C42H24N16O2 (P-1): theory against experiment

### Volume
| source | value | notes |
|---|---|---|
| r2SCAN+D3(BJ) | 10.47 Å³/atom | calculated |
| rVV10 | 10.57 Å³/atom | calculated |
| lab | 10.69 Å³/atom | 200 K, diffraction |